Computed values

In4NAs3 (Pmm2), +1.5% biaxial strain in the (001) plane by r2SCAN meta-GGA => N(E) within ~0.2 eV of E_F 0.026 states/eV per atom, strain energy per atom 2.679 meV atom⁻¹, mean biaxial stress (tension positive) 1.212 GPa
MgCdHg2S4 (Pmm2) by SCAN+rVV10 => m_e* 0.12 m0
InGaB2As4 (P1) by HSE06 hybrid DFT => computed smallest valence-to-conduction band gap at the same k-point 0.886 eV
RbReO4 (I41/a), (100) biaxial strain, ε = +3% by evGW@r²SCAN => computed smallest valence-to-conduction band gap at the same k-point 8.450 eV
MgHgS2 (P3m1) by MACE-MPA-0+D3(BJ) (machine-learned potential) => bulk elastic modulus 56 GPa
ZrTiFe2Ir2Al2 (P-4m2) by DFT (PBEsol) (remark: doubtful: the gap is so narrow that the bands may be crossed or inverted) => computed smallest valence-to-conduction band gap at the same k-point 0.175 eV
Pt4Rh (I4/m) by vdW-DF-cx (remark: doubtful: it includes the strain energy of another functional's geometry) => formation energy from the elements -0.01 eV atom⁻¹
HfIr (P4/mmm) by DFT-LDA => N(E) within ~0.2 eV of E_F 0.795 states/eV per atom, mean Fermi velocity ⟨v_F⟩ 5.089 10⁵ m/s, modulus of rigidity (Hill average) 70.47 GPa, Hill Young's modulus E_H 193.2 GPa, C11 326.0 GPa, C12 183.2 GPa
KNaNb2Se6 (Cmm2) by DFT (PBEsol) (remark: without LO-TO splitting) => highest phonon wavenumber at q = 0 (without LO–TO splitting) 317 cm⁻¹
CoAg2AuIn2 (P-4m2) by r2SCAN meta-GGA => N(E) within ~0.2 eV of E_F 0.371 states/eV per atom
C6H4BCl3N2Se (C2/m), at p = 1.5 GPa by r²SCAN+rVV10 => m_e* 2.48 m0
Fe5Si (C2/m), NM calculation by r²SCAN+rVV10 => N(E) within ~0.2 eV of E_F 1.499 states/eV per atom
CoMnVS4 (Cm), moments aligned in the same direction by DFT (PBEsol) => lattice constant a 11.58 Å, b-axis lattice constant 3.157 Å, cell parameter along the c axis 5.632 Å, calculated density 5.217 g cm⁻³, avg. NN distance r_NN 2.241 Å
Lu8AsPS4 (Amm2) by r2SCAN meta-GGA => computed E_gap 0.00 eV
MgRh4ZnGa2 (I-4m2) by PET-OMat-S (machine-learned potential) => transverse acoustic velocity v_T in polycrystalline form 2.933 km s⁻¹, elastic Debye temperature θ_D 402.7 K
Nb3Ir (Pm-3n), -2.4% biaxial strain in the (111) plane by HSE06 hybrid DFT => N(E) within ~0.2 eV of E_F 0.310 states/eV per atom
RbCuMnTe2 (I-4m2), -1.2% strain applied along the [001] axis by HSE06 hybrid DFT => average volume per atom 29.8 Å³ per atom
PbGe3C2 (P3m1), -2.25% biaxial strain in the (11-20) plane by r²SCAN+D3(BJ) => N(E) within ~0.2 eV of E_F 0.108 states/eV per atom
CoNi3 (P-6m2), (0001) biaxial strain, ε = +1% by N12 => average volume per atom 10.6 Å³ per atom
Zr2Ti2Fe2As3 (P1) by HSE06 hybrid DFT (remark: doubtful: it includes the strain energy of another functional's geometry) => E − E(Amm2 ordering) 8.983 meV atom⁻¹
GdCN2F (Cmcm) by MS1 => total magnetic moment per atom 1.40 μB/atom
BiGaCl6 (R-3) by DFT (PBEsol) => formation energy from the elements -1.04 eV atom⁻¹
MnCo2InN (P4/mmm) by vdW-DF2 => N(E) within ~0.2 eV of E_F 1.027 states/eV per atom, spin polarization near the Fermi level -14.65 %, maximum local spin moment 2.130 Bohr magnetons
C12H12I4CuN2 (P-1) by r²SCAN+D3(BJ)-ATM (remark: doubtful: a missing or small moment may come from starting with too little spin, or none) => N(E) within ~0.4 eV of E_F 0.108 states/eV per atom
CO2 (P42/mnm) by r²SCAN+D3(BJ) (remark: doubtful: two programs disagree under rVV10) => average volume per atom 14.0 Å³ per atom [experiment: CO2 (Pa-3): volume = 14.82 Å³/atom (150 K, diffraction)]
MnSb (Cmcm) by HSEsol => total magnetic moment per atom 1.83 μB/atom [experiment: MnSb (phase not stated): saturation moment per atom = 1.75 μB (0 K, absolute saturation)]
Zr6SnBi2 (P-62m) by HSE06 hybrid DFT => bulk elastic modulus 112 GPa
MnRhPdGa (F-43m) by HSE06 hybrid DFT (remark: doubtful: it includes the strain energy of another functional's geometry) => formation energy from the elements -0.81 eV atom⁻¹
Cd5SSeTe3 (R3m), 7% unlike-species pairs, R3m ordering by DFT (PBEsol) => total energy minus that of the R3m configuration in which 14% of pairs are unlike -0.075 meV atom⁻¹
PbCuO2 (Cmmm) by r2SCAN meta-GGA => average volume per atom 13.9 Å³ per atom
GePSe (C2/m) by rev-vdW-DF2 => formation energy from the elements -0.07 eV atom⁻¹
Ta2CrGe3C6 (P3m1) by MACE-MPA-0 (machine-learned potential) => formation energy from the elements 0.31 eV atom⁻¹